{"formula": "hexagonal NbPI", "sg": "P-6m2", "case": "+0.5% biaxial strain in the (0001) plane", "xc": "r2SCAN+rVV10", "DOS near EF (about ±0.2 eV) [states/eV per atom]": 0.910}
{"formula": "SrAg2Si2", "sg": "I4/mmm", "case": "+2% biaxial strain in the (001) plane", "xc": "PBE+D3", "DOS near EF (about ±0.2 eV) [states/eV per atom]": 0.306, "direction-averaged in-plane stress σip (positive for tension) [GPa]": 2.031}
{"formula": "tetragonal Sc2Ru3Cu3C2", "sg": "P-4m2", "xc": "revPBE", "DOS near EF (about ±0.2 eV) [states/eV per atom]": 0.337}
{"formula": "ZrSSe", "case": "two-dimensional crystal, on the lattice of TiSSe", "xc": "optB88-vdW", "DOS near EF (about ±0.2 eV) [states/eV per atom]": 0.269}
{"formula": "monoclinic CuSn3", "sg": "C2/m", "xc": "PBEsol", "DOS near EF (about ±0.2 eV) [states/eV per atom]": 0.449}
{"formula": "CdB4Ge", "sg": "Pmmm", "xc": "PBEsol", "DOS near EF (about ±0.2 eV) [states/eV per atom]": 0.223}
{"formula": "cubic Li3Ge", "sg": "Fm-3m", "xc": "PBE", "DOS near EF (about ±0.2 eV) [states/eV per atom]": 0.335, "avg. Fermi velocity vF [10⁵ m/s]": 7.492, "G_Hill [GPa]": 23.33, "Young's modulus (Voigt–Reuss–Hill average) [GPa]": 56.62, "elastic modulus C11 [GPa]": 45.05, "elastic modulus C12 [GPa]": 26.88}
{"formula": "orthorhombic CrMnBi2", "sg": "Pnnm", "xc": "PBEsol", "DOS near EF (about ±0.2 eV) [states/eV per atom]": 0.622, "spin polarisation of the electronic states near the Fermi level [%]": 21.52, "largest atomic spin magnetic moment [μ_B]": 3.327}
{"formula": "Zr2HfTaGe4", "sg": "Pmmm", "case": "+1% biaxial strain in the (010) plane, other dimensions held", "xc": "PBE", "DOS near EF (about ±0.2 eV) [states/eV per atom]": 0.472, "total energy per atom referenced to zero strain [meV atom⁻¹]": 3.872, "direction-averaged in-plane stress σip (positive for tension) [GPa]": 3.449}
{"formula": "PtNi", "sg": "R-3m", "xc": "PBEsol", "DOS near EF (about ±0.2 eV) [states/eV per atom]": 1.492, "avg. Fermi velocity vF [10⁵ m/s]": 3.310, "spin polarisation of the electronic states near the Fermi level [%]": -62.38, "largest atomic spin magnetic moment [μ_B]": 0.747, "free-carrier plasma energy averaged over all directions [eV]": 6.972, "ωp (basal plane) [eV]": 7.406, "observed": "Ni0.5Pt0.5 (alloy, Fm-3m): ordered moment = 0.28 μB (for Ni, magnetic diffuse neutron scattering)"}
{"formula": "La2NiS4", "sg": "I4/mmm", "case": "-2% uniaxial strain along [001]", "xc": "PBE", "DOS near EF (about ±0.2 eV) [states/eV per atom]": 0.703, "spin polarisation of the electronic states near the Fermi level [%]": -52.84, "largest atomic spin magnetic moment [μ_B]": 0.719, "total energy per atom referenced to zero strain [meV atom⁻¹]": 2.400, "axial stress under uniaxial loading (tensile positive) [GPa]": -1.760}
{"formula": "rhombohedral HgRuP2", "sg": "R3m", "xc": "rev-vdW-DF2", "DOS near EF (about ±0.2 eV) [states/eV per atom]": 0.787, "avg. Fermi velocity vF [10⁵ m/s]": 3.760}
{"formula": "trigonal ZnAl2CSi", "sg": "P3m1", "case": "at 3 GPa", "xc": "LDA", "DOS near EF (about ±0.2 eV) [states/eV per atom]": 0.253}
{"formula": "CoAl", "sg": "P-3m1", "xc": "PBE", "DOS near EF (about ±0.2 eV) [states/eV per atom]": 0.825, "spin polarisation of the electronic states near the Fermi level [%]": -47.92, "largest atomic spin magnetic moment [μ_B]": 1.839}
{"formula": "MnAu2", "sg": "I4/mmm", "xc": "r2SCAN", "DOS near EF (about ±0.2 eV) [states/eV per atom]": 0.323, "spin polarisation of the electronic states near the Fermi level [%]": -16.28, "largest atomic spin magnetic moment [μ_B]": 4.124, "observed": "ordered moment = 3.6 μB (powder, for Mn, 0 K, neutron diffraction)"}
{"formula": "monoclinic CoCuGeSi", "sg": "Pm", "xc": "r2SCAN", "DOS near EF (about ±0.2 eV) [states/eV per atom]": 0.323}
{"formula": "orthorhombic PbNi2O3", "sg": "Cmmm", "xc": "LDA", "DOS near EF (about ±0.2 eV) [states/eV per atom]": 0.654, "spin polarisation of the electronic states near the Fermi level [%]": -23.13, "largest atomic spin magnetic moment [μ_B]": 0.180}
{"formula": "cubic BiSn", "sg": "Fm-3m", "xc": "PBE", "remark": "doubtful", "DOS near EF (about ±0.2 eV) [states/eV per atom]": 0.615, "avg. Fermi velocity vF [10⁵ m/s]": 12.62}
{"formula": "MoVP2F2", "sg": "P-6m2", "xc": "LDA+U", "DOS near EF (about ±0.2 eV) [states/eV per atom]": 0.978, "spin polarisation of the electronic states near the Fermi level [%]": 5.16, "largest atomic spin magnetic moment [μ_B]": 0.107}
{"formula": "hexagonal CrTaSe4", "sg": "P-6m2", "xc": "rev-vdW-DF2", "remark": "doubtful: a missing or small moment may come from starting with too little spin, or none", "DOS near EF (about ±0.2 eV) [states/eV per atom]": 0.473}
{"formula": "monoclinic Ti2ZrMoC4", "sg": "C2/m", "case": "-1.5% biaxial strain in the (001) plane, other dimensions held", "xc": "PBE", "DOS near EF (about ±0.2 eV) [states/eV per atom]": 0.337, "total energy per atom referenced to zero strain [meV atom⁻¹]": 10.74, "direction-averaged in-plane stress σip (positive for tension) [GPa]": -10.56}
{"formula": "tetragonal TiNiCu", "sg": "I4mm", "case": "+1% uniaxial strain along [110]", "xc": "PBE", "DOS near EF (about ±0.2 eV) [states/eV per atom]": 0.459, "avg. Fermi velocity vF [10⁵ m/s]": 3.616}
{"formula": "TaCo", "sg": "P-6m2", "xc": "vdW-DF-C09", "DOS near EF (about ±0.2 eV) [states/eV per atom]": 1.439, "avg. Fermi velocity vF [10⁵ m/s]": 2.787, "spin polarisation of the electronic states near the Fermi level [%]": -16.29, "largest atomic spin magnetic moment [μ_B]": 0.640}
{"formula": "tetragonal LaCeNiO4", "sg": "I4mm", "case": "-1.5% biaxial strain in the (001) plane", "xc": "PBE", "remark": "doubtful", "DOS near EF (about ±0.2 eV) [states/eV per atom]": 0.883, "total energy per atom referenced to zero strain [meV atom⁻¹]": 4.463, "direction-averaged in-plane stress σip (positive for tension) [GPa]": -3.665}